1. In5As3Se3 [Cm, no. 8], start: r²SCAN, carriers: holes: G0W0 from r2SCAN, with spin-orbit coupling where it matters, at 300 K density-of-states mass of the holes by G0W0 0.48 mₑ
2. TiW [Cmmm, no. 65], wavelength: 555, thickness: 200: GGA-PBEsol yellowness b* 3, chroma C* 5, share of sunlight that a flat surface absorbs 35 %, transmittance of daylight through a film 200 nm thick 0.00 %, width of the hyperbolic range of photon energy 0.00 eV, contrast of the reflectance between polarisations at 555 nm 5 points
3. tetradymite-type Bi2Te2Se [R-3m]: strained cells' levels (r2SCAN, without spin-orbit coupling) electrons' deformation potential 4.6 eV
4. Ti3C2Sb [P6_3/mmc, no. 194]: r²SCAN bulk modulus 169 GPa
5. TaMo3 [Immm, no. 71]: r²SCAN formation energy -0.13 eV per atom
6. IrSb2 [P2_1/c, no. 14]: r²SCAN calculated band gap 0.56 eV; vs measured: band gap 0.98 eV (polycrystal, from high-temperature transport measurements)
7. LiAg3O4 [P-1, no. 2], temperature: 300: Boltzmann equation in r2SCAN (remark: without scattering by electrons; metallic, and in good metals electrons carry most of the heat; the lattice part leaves out scattering by electrons, so may be too high) mean lattice thermal conductivity at 300 K by the Boltzmann equation in r2SCAN 6.22 W/(m K), lattice thermal conductivity in r2SCAN at 300 K in the worst direction 5.03 W/(m K), ratio of the best direction's lattice thermal conductivity to the worst's at 300 K by the Boltzmann equation in r2SCAN 1.48
8. Mn2Co4NiSiB2 [P4/mbm, no. 127]: r²SCAN volume 9.9 Å³ per atom
9. Sb2Se3 [Pnma]: HSE06, with r2SCAN's spin-orbit correction calculated band gap in the photodiode 1.25 eV
10. La5B4N9 [Pbcm]: r²SCAN formation energy -1.57 eV per atom
11. RaNb7O9 [P4/mmm, no. 123]: r²SCAN volume 13.1 Å³ per atom
12. SrAs2O6 [P-31m, no. 162]: r²SCAN formation energy -1.93 eV per atom
13. cubic La2O3 [Ia-3]: r²SCAN bulk modulus 119 GPa; vs measured: La2O3 (P-3m1): bulk modulus 102 GPa (powder, high-pressure X-ray diffraction)
14. Ca3Ga4O9 [Cmm2]: a switching path (energies and Berry phases in r2SCAN+rVV10) ideal switching field 837.9 MV/cm
15. Al2MoO6 [P4_2/mnm, no. 136]: HSE06 lattice thermal conductivity along a at 300 K by the Boltzmann equation in HSE06 10.44 W/(m K), lattice thermal conductivity along b at 300 K by the Boltzmann equation in HSE06 10.44 W/(m K), lattice thermal conductivity along c at 300 K by the Boltzmann equation in HSE06 8.57 W/(m K), free path beyond which half of the heat is carried at 300 K by the Boltzmann equation in HSE06 26.7 nm, mean lattice thermal conductivity with one isotope of each element at 300 K by the Boltzmann equation in HSE06 9.97 W/(m K), share of the heat-carrying phonons' scattering that is by four-phonon collisions at 300 K by the Boltzmann equation in HSE06 6.6 %
16. Sr3BiN [Pm-3m, no. 221], temperature: 300: GGA-PBEsol lattice thermal conductivity in its best direction at 300 K by the Boltzmann equation in PBEsol 2.92 W/(m K), mean lattice thermal conductivity with one isotope of each element at 300 K by the Boltzmann equation in PBEsol 2.93 W/(m K), share of the heat-carrying phonons' scattering that is by four-phonon collisions at 300 K by the Boltzmann equation in PBEsol 15.0 %, free path beyond which half of the heat is carried at 300 K by the Boltzmann equation in PBEsol 6.9 nm, lattice thermal conductivity along a at 300 K by the Boltzmann equation in PBEsol 2.92 W/(m K), lattice thermal conductivity along b at 300 K by the Boltzmann equation in PBEsol 2.92 W/(m K)
17. CaCoTi(PO4)3 [R3c, no. 161]: r2SCAN+U free path beyond which half of the heat is carried at 300 K by the Boltzmann equation in r2SCAN+U 5.2 nm, share of the heat-carrying phonons' scattering that is by four-phonon collisions at 300 K by the Boltzmann equation in r2SCAN+U 32.1 %
18. Mo2Ga5 [P4/mbm, no. 127]: r²SCAN formation energy -0.12 eV per atom
19. Ti3SnC2 MAX phase [P6_3/mmc, no. 194]: r²SCAN volume 13.3 Å³ per atom
20. Ti5MnSb2 [I4/mcm, no. 140]: r²SCAN width of the hyperbolic range of photon energy 0.00 eV, chroma C* 3, lightness L* 77, redness a* 1, yellowness b* 3, least plasma energy over polarisations 1.97 eV
21. hafnon (hafnium silicate): HSE06 calculated least direct gap 7.66 eV
22. LaCdAsO [P4/nmm, no. 129]: HSE06 calculated band gap 1.85 eV
23. Sc2Ti2O7 [C2/m, no. 12]: r2SCAN+rVV10 shear modulus 51 GPa, Young's modulus 137 GPa
24. InTe (indium monotelluride) [P6_3/mmc, no. 194], temperature: 600, bands: hse06, doping: 19: Boltzmann transport at a constant relaxation time (r2SCAN's bands fitted to HSE06's, with spin-orbit coupling) Seebeck coefficient with 10¹⁹ holes per cm³ at 600 K from the bands alone 261 μV/K, conductivity mass with 10¹⁹ holes per cm³ at 600 K 0.28 mₑ, complexity factor with 10¹⁹ holes per cm³ at 600 K 1.6, peak power factor with holes at 600 K for 10 fs 9.2 μW/(cm K²), peak power factor with holes at 600 K for 10 fs along the best axis 18.6 μW/(cm K²), ratio of the best axis's peak power factor with holes at 600 K to the worst axis's at that doping 4.2